Simulation summary

Within PBEsol, GaBPSb (space group P3m1) (remark: doubtful) is found to have a mean electronic dielectric constant ε∞ of 11.45, a lattice thermal conductivity at 300 K, averaged over x, y and z of 67.22 W m-1 K-1, a basal-plane (⊥ c) lattice thermal conductivity at T = 300 K of 73.39 W m-1 K-1, a lattice thermal conductivity κL along c at 300 K of 54.90 W m-1 K-1, an isotopically pure lattice thermal conductivity κ_pure at 300 K, averaged over x, y and z of 70.99 W m-1 K-1 and an orientationally averaged refractive index in the long-wavelength limit of 3.384. rock-salt ClRb was studied in PET-OMAD-S (machine-learned potential), where its average volume per atom equals 35.0 Å³ per atom. When ClRb (Fm-3m) is measured, the volume is 35.60 Å³/atom (diffraction). As₂B₃N (space group P3m1, #156) was studied in PBEsol, where its average volume per atom equals 11.1 Å³ per atom. Within PBEsol, I₄Li₃Na (space group Pm-3m, #221) is found to have an average volume per atom of 27.7 Å³ per atom. MoNTa (space group P4/nmm, #129) was studied in LDA, where its average volume per atom equals 11.9 Å³ per atom. In the lab, it shows a volume of 12.34 Å³/atom (diffraction). Within PET-OMAD-S (machine-learned potential), AgAl (space group I4₁/amd, #141) is found to have an isotropic shear modulus μ (Hill approximation) of 20.43 GPa, an aggregate Young's modulus Y (VRH) of 57.35 GPa, an elastic stiffness c11 of 142.3 GPa, an elastic stiffness c12 of 89.22 GPa, an elastic stiffness c13 of 62.39 GPa and an elastic stiffness c33 of 177.3 GPa. Mo₂TaW (space group P2/m, #10) was studied in PBEsol, where its density of states within about 0.2 eV of the Fermi energy equals 0.405 states/eV per atom, its Fermi velocity averaged over the Fermi surface equals 7.593 10⁵ m/s, its isotropic shear modulus μ (Hill approximation) equals 123.0 GPa, its aggregate Young's modulus Y (VRH) equals 321.0 GPa, its ħω_p (directional average) equals 7.017 eV and its orientationally averaged ρλ figure of merit equals 9.154 10⁻¹⁶ Ω m². FSbSrZn (space group P4/nmm, #129) was studied in PBEsol, where its elastic stiffness c44 equals 3.45 GPa and its polycrystalline Poisson's ratio ν (Hill average) equals 0.393.